[HISS] rhombohedral VTiCN in R3m, external pressure of 5 GPa: average DOS within approximately ±0.2 eV of the Fermi level = 0.276 states/eV per atom, average band velocity magnitude at EF = 6.147 10⁵ m/s
[PET-MAD-S 1.6 (machine-learned potential)] hexagonal LaZnAs in P63/mmc: B0 = 69 GPa
[WC] CsRb3S2 in P-4m2 (remark: without LO-TO splitting): top zone-centre optical mode = 177 cm⁻¹
[HSE06 hybrid DFT] tetragonal Mg2SnSiP4 in I-4: calculated bandgap energy = 2.34 eV
[DFT (PBEsol)] BaAuCuZn in R3m: average DOS within approximately ±0.2 eV of the Fermi level = 0.528 states/eV per atom, average band velocity magnitude at EF = 5.673 10⁵ m/s, GH = 21.02 GPa, Young's modulus (Voigt–Reuss–Hill average) = 55.74 GPa, elastic stiffness coefficient c11 = 105.3 GPa, elastic stiffness coefficient c12 = 48.35 GPa
[DFT (PBEsol)] Ti3ZnC in P63/mmc: B0 = 132 GPa
[DFT (PBEsol)] Ca5Mg3Si4 in P-43m (remark: doubtful): hole effective mass mh* harmonically averaged over directions = 2.889 m0
[HSE06 hybrid DFT] rock-salt HfN, +1.8% shear deformation between [001] and [110]: calculated bandgap energy = 0.00 eV [experiment: unstrained HfN (Fm-3m): band gap = 0 eV (a metal, no gap)]